Q: What does DFT-PBEsol give for calcium-ferrite-type CaGa₂O₄ (space group #62)?
A: The average volume per atom is 10.3 A^3/atom.
In experiments on CaGa2O4 (P21/c), the volume is 13.29 Å³/atom (diffraction).